We ran DFT-PBEsol on vacancy-ordered double perovskite Cs2SnCl6 [Fm-3m] (+1.6% uniaxial strain along [001]) and found that its density is 3.559 g/cm³, its mean distance to the nearest neighbour is 2.716 Å, its shortest distance from Cl to its first shell of neighbours is 2.449 Å, its longest distance from Cl to its first shell of neighbours is 2.456 Å and its mean transverse strain is -0.472 %.

When PbHgSe2 [P-4m2, tetragonal] is calculated with DFT-PBEsol, the density is 6.978 g/cm³, the mean distance to the nearest neighbour is 2.740 Å, the lattice constant a is 4.534 Å, the lattice constant c is 6.548 Å and the mean distance from the Pb site to its 4 nearest neighbours is 2.926 Å.

When InYAl2N4 [Pm] is calculated with DFT-PBE, the density is 4.840 g/cm³, the mean distance to the nearest neighbour is 1.974 Å, the lattice constant a is 5.207 Å, the lattice constant b is 3.384 Å, the lattice constant c is 6.109 Å and the β of the conventional cell is 90.30 °.

We ran DFT-PBE on Ba2TiHfO6 [Fm-3m, cubic] and found that its density is 7.153 g/cm³, its mean distance to the nearest neighbour is 2.194 Å, its lattice constant a is 8.215 Å and its mean distance from the Hf site to its 6 nearest neighbours is 2.104 Å.

When ThCr2Si2-type LaNi2As2 is calculated with DFT-r2SCAN, the density is 7.834 g/cm³, the mean distance to the nearest neighbour is 2.535 Å, the lattice constant a is 4.133 Å, the lattice constant c is 10.08 Å and the mean distance from the As site to its 4 nearest neighbours is 2.361 Å. Experiment gives LaNi2As2 (I4/mmm) c = 9.93 Å (tetragonal ThCr2Si2-type, diffraction).

When Au2In3Sn [R-3m, rhombohedral] (ordering with R-3m symmetry, 50% of pairs unlike) is calculated with DFT-r2SCAN, the density is 9.871 g/cm³, the mean distance to the nearest neighbour is 2.846 Å, the lattice constant a is 4.670 Å and the lattice constant c is 45.80 Å.

We ran DFT-PBEsol on ordered Si0.5Ge0.5 [P63/mmc, hexagonal] and found that its density is 4.714 g/cm³, its mean distance to the nearest neighbour is 2.610 Å, its lattice constant a is 3.770 Å, its lattice constant c is 5.764 Å and its shortest distance from Si to another atom is 2.610 Å.

When ZnPbCl6 [R-3, rhombohedral] is calculated with DFT-PBE, the density is 3.901 g/cm³, the mean distance to the nearest neighbour is 2.501 Å, the lattice constant a is 6.442 Å, the lattice constant c is 17.24 Å and the mean distance from the Pb site to its 6 nearest neighbours is 2.613 Å.

We ran DFT-PBE on Y3Sc2InN6 [P3m1, trigonal] and found that its density is 5.760 g/cm³, its mean distance to the nearest neighbour is 2.361 Å, its lattice constant a is 3.370 Å, its lattice constant c is 16.28 Å and its mean distance from the In site to its 6 nearest neighbours is 2.370 Å.

When ScB3N4 [Imm2, orthorhombic] is calculated with rVV10, the density is 2.851 g/cm³, the mean distance to the nearest neighbour is 1.521 Å, the lattice constant a is 2.657 Å, the lattice constant b is 11.16 Å, the lattice constant c is 5.242 Å and the mean distance from the Sc site to its 3 nearest neighbours is 1.883 Å.

We ran DFT-PBEsol on ScInS2Se [P2/m, monoclinic] and found that its density is 4.466 g/cm³, its mean distance to the nearest neighbour is 2.562 Å, its lattice constant a is 3.852 Å, its lattice constant b is 3.666 Å, its lattice constant c is 8.126 Å and its β of the conventional cell is 101.1 °.

We ran DFT-PBEsol on GeTiO4 [F-43m] and found that its density is 2.256 g/cm³, its mean distance to the nearest neighbour is 1.748 Å, its lattice constant a is 8.160 Å and its mean distance from the Ti site to its 4 nearest neighbours is 1.795 Å.

When rock-salt InN [Fm-3m] is calculated with DFT-r2SCAN, the density is 8.443 g/cm³, the mean distance to the nearest neighbour is 2.331 Å, the lattice constant a is 4.662 Å and the mean distance from the In site to its 6 nearest neighbours is 2.331 Å. In the lab, InN (wurtzite, P63mc) shows a density of 6.88 g/cm³ (300 K).

We ran rev-vdW-DF2 on CuP2VSe6 [C2, monoclinic] and found that its density is 4.889 g/cm³, its mean distance to the nearest neighbour is 2.307 Å, its lattice constant a is 6.266 Å, its lattice constant b is 10.86 Å, its lattice constant c is 6.821 Å and its β of the conventional cell is 107.9 °.

When Ga2NP [P-6m2, hexagonal] is calculated with rev-vdW-DF2, the density is 3.776 g/cm³, the mean distance to the nearest neighbour is 2.095 Å, the lattice constant a is 3.629 Å, the lattice constant c is 7.109 Å and the mean distance from the Ga site to its 3 nearest neighbours is 2.095 Å.

When half-Heusler MgAuSn [F-43m, cubic] is calculated with DFT-PBE, the density is 8.174 g/cm³, the mean distance to the nearest neighbour is 2.820 Å, the lattice constant a is 6.513 Å and the mean distance from the Mg site to its 4 nearest neighbours is 2.820 Å. Experiment gives it a = 6.41 Å (diffraction).

We ran DFT-PBE on ordered Ti0.5Hf0.5N [P-6m2, hexagonal] and found that its density is 8.310 g/cm³, its mean distance to the nearest neighbour is 2.109 Å, its lattice constant a is 3.653 Å, its lattice constant c is 4.399 Å and its mean distance from the Hf site to its 4 nearest neighbours is 2.132 Å.

When KMn2As2 [I4/mmm, tetragonal] is calculated with DFT-PBE (remark: not the ground state), the density is 4.776 g/cm³, the mean distance to the nearest neighbour is 2.599 Å, the lattice constant a is 3.858 Å, the lattice constant c is 13.96 Å and the mean distance from the Mn site to its 8 nearest neighbours is 2.560 Å.

We ran DFT-PBEsol on AlLuO3 [P3m1, trigonal] and found that its density is 7.277 g/cm³, its mean distance to the nearest neighbour is 1.932 Å, its lattice constant a is 3.240 Å, its lattice constant c is 6.273 Å and its mean distance from the Al site to its 7 nearest neighbours is 2.328 Å. As measured, AlLuO3 (perovskite, Pnma) has a density of 8.34 g/cm³ (single crystal).

We ran DFT-PBE on ordered AlP0.25As0.75 [R3m, rhombohedral] and found that its density is 3.304 g/cm³, its mean distance to the nearest neighbour is 2.442 Å, its lattice constant a is 4.013 Å and its mean distance from the Al site to its 4 nearest neighbours is 2.458 Å.

When Ti [Im-3m, cubic] is calculated with DFT-PBE, the density is 4.621 g/cm³, the mean distance to the nearest neighbour is 2.817 Å, the lattice constant a is 3.252 Å and the mean distance from the Ti site to its 8 nearest neighbours is 2.817 Å. Experiment gives it a density of 4.35 g/cm³ (β (bcc)) and a = 3.32 Å (BCC, above 882 C).

When Ba2AsVO6 [Amm2, orthorhombic] is calculated with DFT-PBEsol, the density is 5.073 g/cm³, the mean distance to the nearest neighbour is 1.949 Å, the lattice constant a is 6.476 Å, the lattice constant b is 3.658 Å, the lattice constant c is 13.72 Å and the mean distance from the As site to its 4 nearest neighbours is 1.845 Å.

We ran DFT-PBE on InTiAs2 [P3m1, trigonal] and found that its density is 4.773 g/cm³, its mean distance to the nearest neighbour is 2.550 Å, its lattice constant a is 4.224 Å, its lattice constant c is 7.037 Å and its mean distance from the Ti site to its 4 nearest neighbours is 2.537 Å.

When CoAuCuIn [F-43m, cubic] ((110) biaxial strain, ε = -2.4%) is calculated with DFT (LDA), the density is 13.28 g/cm³, the mean distance to the nearest neighbour is 2.560 Å, the shortest distance from In to its first shell of neighbours is 2.557 Å and the longest distance from In to its first shell of neighbours is 2.651 Å.

When TaNb5As6 [P-6m2, hexagonal] is calculated with DFT-r2SCAN, the density is 8.629 g/cm³, the mean distance to the nearest neighbour is 2.626 Å, the lattice constant a is 3.425 Å, the lattice constant c is 20.75 Å and the mean distance from the As site to its 6 nearest neighbours is 2.626 Å.

When tetragonal SrC2 is calculated with DFT-PBE, the density is 3.194 g/cm³, the mean distance to the nearest neighbour is 1.767 Å, the lattice constant a is 4.128 Å, the lattice constant c is 6.813 Å and the mean distance from the C site to its first shell of neighbours is 1.263 Å. Experiment gives it a density of 3.2 g/cm³ (tetragonal) and a = 4.11 Å.

We ran DFT-PBEsol on ScAlGa2O6 [R3, rhombohedral] and found that its density is 5.157 g/cm³, its mean distance to the nearest neighbour is 1.926 Å, its lattice constant a is 5.022 Å, its lattice constant c is 13.59 Å and its mean distance from the Sc site to its 6 nearest neighbours is 2.100 Å.

We ran DFT-PBEsol on ZrRuSi2 [Pmn21, orthorhombic] and found that its density is 6.888 g/cm³, its mean distance to the nearest neighbour is 2.517 Å, its lattice constant a is 3.899 Å, its lattice constant b is 6.020 Å, its lattice constant c is 5.104 Å and its mean distance from the Ru site to its 7 nearest neighbours is 2.500 Å.

When V3WO8 [P1] is calculated with DFT-PBE, the density is 6.526 g/cm³, the mean distance to the nearest neighbour is 1.960 Å, the lattice constant a is 4.875 Å, the lattice constant b is 4.900 Å, the lattice constant c is 5.055 Å and the mean distance from the V site to its 7 nearest neighbours is 2.042 Å.

We ran DFT-PBEsol on Mg3AsH3 [Pm-3m, cubic] and found that its density is 2.130 g/cm³, its mean distance to the nearest neighbour is 2.450 Å, its lattice constant a is 4.899 Å and its mean distance from the As site to its 6 nearest neighbours is 2.450 Å.

We ran DFT-PBEsol on LiMg14Ga [Amm2] and found that its density is 1.999 g/cm³, its mean distance to the nearest neighbour is 3.056 Å, its lattice constant a is 10.04 Å, its lattice constant b is 6.324 Å, its lattice constant c is 10.91 Å and its mean distance from the Ga site to its 12 nearest neighbours is 3.090 Å.

We ran PBE+D3(BJ) on PbSnP2 [R3m] and found that its density is 5.279 g/cm³, its mean distance to the nearest neighbour is 2.561 Å, its lattice constant a is 4.020 Å, its lattice constant c is 26.16 Å and its mean distance from the P site to its first shell of neighbours is 2.614 Å.